DFT results

At the PBEsol+D3 level, InLaN2 (P4/mmm, No. 123) (pressure: 3 GPa) shows a mean density of states in a window of roughly ±0.2 eV centred on E_F of 0.313 states/eV per atom and a ⟨v_F⟩ of 3.149 10⁵ m/s.
According to DFT-LDA, L10 PtNi has a mean density of states in a window of roughly ±0.2 eV centred on E_F of 1.820 states/eV per atom, a ⟨v_F⟩ of 3.040 10⁵ m/s and a largest on-site spin moment of 0.000 Bohr magnetons. Experimentally, Ni0.5Pt0.5 (alloy, Fm-3m) has an ordered moment of 0.28 μB (for Ni, magnetic diffuse neutron scattering).
According to rVV10, Hf2Si3C3Sn2 (R3m) has a mean density of states in a window of roughly ±0.2 eV centred on E_F of 0.323 states/eV per atom.
At the GGA-PBEsol level, MnFePdNi (P4mm) shows a mean density of states in a window of roughly ±0.2 eV centred on E_F of 0.729 states/eV per atom, a ⟨v_F⟩ of 3.461 10⁵ m/s, a spin polarization near the Fermi level of -49.96 % and a largest on-site spin moment of 3.452 Bohr magnetons.
According to WC, Al5Ag3 (P4/mmm, No. 123) ((001) in-plane biaxial strain of +3%) has a mean density of states in a window of roughly ±0.2 eV centred on E_F of 0.349 states/eV per atom.
According to GGA-PBE, SnZnTa2 (Pmmm, No. 47) ((001) in-plane biaxial strain of +1.6%) has a mean density of states in a window of roughly ±0.2 eV centred on E_F of 0.550 states/eV per atom, a strain-induced change in total energy of 8.586 meV/atom and a direction-averaged in-plane stress σ_ip (positive for tension) of 4.706 GPa.
According to GGA-PBEsol, TaNb3AsP3 (Pmm2) (-0.75% uniaxial strain along [100]) (remark: doubtful) has a mean density of states in a window of roughly ±0.2 eV centred on E_F of 0.121 states/eV per atom.
According to LDA (VWN), PdTe2 (P-3m1) has a mean density of states in a window of roughly ±0.2 eV centred on E_F of 0.480 states/eV per atom and a ⟨v_F⟩ of 6.650 10⁵ m/s.
According to GGA-PBEsol, PtCo6Mn (P4/mmm, No. 123) ((100) in-plane biaxial strain of +1.5%) (remark: doubtful: the average over energy may be far from the value at the Fermi level itself, and can even change the other way) has a mean density of states in a window of roughly ±0.2 eV centred on E_F of 1.627 states/eV per atom and a spin polarization near the Fermi level of -19.05 %.
According to r²SCAN, 4H-gold (P63/mmc, No. 194) has a mean density of states in a window of roughly ±0.2 eV centred on E_F of 0.273 states/eV per atom.
At the GGA-PBEsol level, monostrontium ruthenate (Imma, No. 74) (+1.5% [010]/[100] shear strain) shows a mean density of states in a window of roughly ±0.2 eV centred on E_F of 0.494 states/eV per atom, a spin polarization near the Fermi level of -20.71 %, a largest on-site spin moment of 0.950 Bohr magnetons, a strain-induced change in total energy of 0.066 meV/atom and a shear component of the stress tensor of 0.155 GPa. Experiment gives SrRuO3 (Pnma) an ordered moment of 1.4 μB (for Ru, at a low temperature, by neutron diffraction, on a powder).
At the AM05 level, Sn2Al2Ba3 (Immm, No. 71) ((001) in-plane biaxial strain of +2.4%) shows a mean density of states in a window of roughly ±0.2 eV centred on E_F of 0.373 states/eV per atom.